DFT results

crystal; symmetry; case; measured; theory; V/N [Å3/atom]
GaBiO3; R3c, no. 161; -; -; PET-OMAD-S (machine-learned potential); 12.0
SnHgNa2; F-43m, no. 216; -; -; AM05; 23.8
B1 NbC; -; under 3 GPa; NbC (Fm-3m) at ambient pressure: volume = 11.16 Å³/atom (diffraction); MEAM (force field); 11.8
In; I4/mmm; at 2 GPa; In (I4/mmm) at ambient pressure: volume = 26.14 Å³/atom (diffraction); WC; 24.8
RbF; Pm-3m, no. 221; -; RbF (Fm-3m): volume = 22.43 Å³/atom (diffraction); LDA; 17.1
GeSi5; P3m1, no. 156; -; -; PET-OMAD-S (machine-learned potential); 20.4
Sn3SiO8; R-3; -; -; PBEsol; 10.1
GeSi5N8; I-4; at 12 GPa; -; PBEsol; 9.5
CuZr3; Pm-3m, no. 221; -1% [111] uniaxial strain; -; MEAM (force field); 20.1
GdNi5; P6/mmm; -; volume = 13.79 Å³/atom (diffraction); PBEsol; 13.1
Sn3TiO8; Fmm2, no. 42; under 3 GPa; -; SevenNet-0+D3(BJ) (machine-learned potential); 27.1
InCuSe2; R3m, no. 160; -1.5% (10-10) biaxial strain; unstrained InCuSe2 (I-42d): volume = 24.30 Å³/atom (293 K, diffraction); PBE; 25.0
ordered MoSe0.25Te1.75; Pm, no. 6; +1% [100] uniaxial strain; -; PBE+D3(BJ); 23.7
Ga2CdSe4; Fmm2, no. 42; -; Ga2CdSe4 (I-4): volume = 25.28 Å³/atom (diffraction); PBEsol; 25.0
AgAsS2; R-3; +2% biaxial strain in the (0001) plane; unstrained AgAsS2 (R-3): volume = 21.44 Å³/atom (diffraction); PET-MAD-S 1.6 (machine-learned potential); 22.3
LuFeAl2O6; P4/mmm; at 2.5 GPa; -; MACE-MPA-0 (machine-learned potential); 9.8
Sn3Ge3N8; Pm; +0.75% biaxial strain in the (100) plane; -; SevenNet-l3i5+D3(BJ) (machine-learned potential); 14.7
InLi; Fd-3m, no. 227; -; volume = 19.53 Å³/atom (diffraction); RPBE; 21.2
MnBaSb2; I4/mmm, no. 139; +0.75% [110] uniaxial strain; unstrained MnBaSb2 (I4/mmm): volume = 31.22 Å³/atom (diffraction); PBEsol; 28.8
ordered MgSe0.5Te0.5; Pmn21, no. 31; -; -; PBEsol; 29.5
NiHoB4; I4/mmm, no. 139; -; -; PBE; 10.0
BiTe; Fm-3m, no. 225; -; volume = 33.85 Å³/atom (diffraction); SCAN; 33.2
TiZr2HfSe8; P-42m, no. 111; -; -; PBE; 23.6
Ga3In5P3Sb5; Pm, no. 6; -; -; r²SCAN; 29.1